Simulation summary

Within DFT (r2SCAN), the (11-21) surface plane of InNdNi (space group P-62m, #189) (without spin polarization) is found to have a surface energy γ of 1.08 J/m².
As measured, Ho2SiO5 (P21/c) has a volume of 12.47 Å³/atom (diffraction). Within DFT (r2SCAN), Ho2SiO5 (space group P21/c) is found to have a cell volume per atom of 12.3 Å³/atom.
Within DFT (r2SCAN), a H interstitial defect in Mg<sub>3</sub>Pd<sub>13</sub>Si<sub>2</sub> (space group P4/mmm, #123) is found to have a H binding energy (one added atom) of 0.51 eV, a ΔV on adding one H atom of 2.0 Å³ and a change in total magnetic moment of the cell on adding one H atom of 0.00 μB.
Au<sub>6</sub>CuK (space group C2/m, #12) was studied in DFT (r2SCAN), where its formation energy from the elements equals -0.12 eV per atom.
Within hybrid DFT (HSE06), Ba<sub>3</sub>BiGe<sub>3</sub>KO<sub>14</sub>Zn<sub>2</sub> (space group P2<sub>1</sub>, #4) is found to have a calculated energy band gap of 2.88 eV.
The (023) surface of Sc4GeS2 (space group Cmcm) was studied in DFT (r2SCAN), where its E<sub>vac</sub> − E<sub>F</sub> equals 3.13 eV.
The (010) surface of Hg2ZnTe3 (space group Cc) was studied in r²SCAN+rVV10 (remark: about 0.3 eV less on a face of like energy), where its EA (semi-local DFT) equals 4.74 eV and its ionization potential (semilocal DFT) equals 5.05 eV.
CsSc3Te5 (space group Pnma) was studied in r²SCAN+rVV10, where its cell volume per atom equals 33.0 Å³/atom.
Within r²SCAN+rVV10, lithium dichromate (space group P-3, #147) is found to have a bulk elastic modulus of 67 GPa.
Within DFT (r2SCAN), ZnSn3O7 (space group Cc) is found to have a formation energy from the elements of -1.77 eV per atom.
Within r²SCAN+rVV10, Ba3P6O6N8 (space group P-3) is found to have a mass per unit volume of 4.50 g/cm³, an energy relative to competing phases of -78 meV per atom and an energy of cohesion of 5.48 eV per atom.
Within DFT (r2SCAN), BiNaO<sub>5</sub>Si (space group Pnma, #62) is found to have a mass per unit volume of 5.37 g/cm³, an energy relative to competing phases of 92 meV per atom and an energy of cohesion of 4.65 eV per atom.